Within DFT-r2SCAN, Ag₆OF₄ (Cc) is found to have an energy above the hull (EAH) of 58 meV per atom, a cohesion energy of 2.98 eV/atom and a mass density of 7.29 g/cm3.
Sn₂Y₆ON (Fm3̄m) was studied in DFT-r2SCAN, where its real part of the dielectric function at 633 nm equals -5.2 and its absorptive part ε_2 of the complex permittivity for 633 nm light equals 6.0.
C20H20Cl2N2O4 (P-1) was studied in r2SCAN+rVV10, where its formation enthalpy equals -0.22 eV/atom.
Within DFT-r2SCAN, AlAu (Pnma) is found to have an Au 5d contribution to N(E_F) in states per eV per Au atom of 0.056 and an Al 3p contribution to N(E_F) in states per eV per Al atom of 0.23.
LaMg9Ga3 (C2/m) was studied in DFT-r2SCAN, where its L* (CIELAB colour) equals 90, its a* equals -1, its color parameter b* equals 2 and its chroma C* equals 2.
CaSe₂ (Pa3̄) was studied in r2SCAN+rVV10, where its number of electrons in occupied 4p states per Se atom equals 4.8 and its occupied Se 4p band centre relative to the VBM equals -1.85 eV.
GaInCu₂S₄ (I4̄) was studied in DFT-r2SCAN, where its m_e* equals 0.15 m_0.
Pt5Cu2In (Pbam) was studied in DFT-r2SCAN, where its mean Bader effective charge Q_B of Pt equals -0.37 e, its mean Bader effective charge Q_B of Cu equals 0.42 e and its mean Bader effective charge Q_B of In equals 1.00 e.
Y₂VO₈As (I4̄m2) was studied in r2SCAN shifted to the HSE06 gap, where its lowest photon energy with direct absorption coefficient α_dir ≥ 1 μm⁻¹ equals 5.09 eV, its calculated absorption onset energy minus bandgap equals 0.03 eV, its lowest photon energy with direct absorption coefficient α_dir ≥ 10 μm⁻¹ equals 5.45 eV, its absorption coefficient at 589 nm from direct transitions equals 0.00 per μm and its maximum theoretical PV efficiency for a 0.5-micrometer-thick absorber (direct absorption only) equals 0.0 %.
AgAcO₂ (P6₃/mmc) was studied in r2SCAN shifted to the HSE06 gap, where its lowest photon energy with direct absorption coefficient α_dir ≥ 1 μm⁻¹ equals 4.45 eV, its calculated absorption onset energy minus bandgap equals 0.50 eV, its lowest photon energy with direct absorption coefficient α_dir ≥ 10 μm⁻¹ equals 4.61 eV, its absorption coefficient at 589 nm from direct transitions equals 0.00 per μm and its maximum theoretical PV efficiency for a 0.5-micrometer-thick absorber (direct absorption only) equals 0.0 %.
La4FeAg (C2/c) was studied in DFT-r2SCAN, where its volume per atom equals 30.2 Å³/atom.
Within DFT-r2SCAN, Ni₅Ge₂ (P6₃cm) is found to have an average atomic basin volume of nickel from Bader analysis of 10.9 Å³ and an average atomic basin volume of germanium from Bader analysis of 12.8 Å³.
Ir₄MnLa₂P₃ (P4̄m2) was studied in DFT-r2SCAN, where its number of electrons in occupied 5d states per La atom equals 2.3, its occupied La 5d band center relative to the Fermi level equals -3.33 eV, its number of electrons in occupied 4f states per La atom equals 0.2, its occupied La 4f band center relative to the Fermi level equals -2.38 eV, its number of electrons in occupied 3d states per Mn atom equals 5.6 and its occupied Mn 3d band center relative to the Fermi level equals -3.07 eV.
Zn₈Pd₃ (C2/m) was studied in DFT-r2SCAN, where its imaginary part of the interband dielectric function at 3 eV equals 11 and its imaginary part of the interband dielectric function at 5 eV equals 6.4.
Within r2SCAN+rVV10, Pu₂LiK₃S₆ (C2/m) is found to have a formation enthalpy of -1.72 eV/atom.
AuCuPdSc (I4̄m2) was studied in DFT-r2SCAN (remark: metallic, and in good metals electrons carry most of the heat), where its B/G ratio equals 2.70, its longitudinal elastic wave velocity (v_l) equals 4.47 km/s, its transverse speed of sound equals 2.23 km/s, its Debye sound velocity v_D equals 2.50 km/s, its Debye temperature θ_D equals 297 K and its minimal lattice thermal conductivity (k_min) equals 0.79 W/m·K.
Within r2SCAN+rVV10 shifted to the HSE06 gap, Rb2Pt3NpS6 (Fmmm) is found to have a real part of the refractive index for E ∥ a at 589 nm of 3.32, a n_b(589 nm) of 2.58 and an index of refraction along c at a wavelength of 589 nm of 3.15.
ZrHf₂N₄ (Cmcm) was studied in r2SCAN shifted to the HSE06 gap, where its real part of the refractive index for E ∥ a at 589 nm equals 3.89, its n_b(589 nm) equals 3.29 and its index of refraction along c at a wavelength of 589 nm equals 3.06.
MgScB (R3̄m) was studied in DFT-r2SCAN, where its V_zz(Sc) equals 1.05 ×10²¹ V/m², its scandium electric field gradient (EFG) asymmetry parameter equals 0.00, its abs(C_Q) for Sc equals 5.57 MHz, its highest nuclear quadrupole resonance frequency of scandium equals 1.19 MHz, its V_zz(Mg) equals -0.71 ×10²¹ V/m² and its magnesium electric field gradient (EFG) asymmetry parameter equals 0.00.
C9H10NO9Sm (P-1) was studied in r2SCAN+rVV10 shifted to the HSE06 gap, where its index of refraction at 589 nm along a principal axis tilted 19° from a equals 1.59, its refractive index at 589 nm at 31° to the c axis equals 1.75 and its refractive index at 589 nm for light polarized at 12° to b equals 1.87.
Within DFT-r2SCAN, CuCaSb (P6₃/mmc) is found to have a Fermi-level density of states of 0.025 per eV per atom.
Sr2RuCu3Ge4 (P-4m2) was studied in DFT-r2SCAN, where its ρ × λ (worst axis) equals 95.7 ×10⁻¹⁶ Ω m².
Within r2SCAN+rVV10, MnRbSb (P4/nmm) is found to have a largest on-site spin moment (sphere-integrated) of 4.28 μ_B. When it is measured, the ordered moment is 4.22 μB (for Mn, at 9.9 K, by neutron diffraction).
CrFe₂Se₄ (Cm) was studied in DFT-r2SCAN, where its volume per atom equals 19.4 Å³/atom.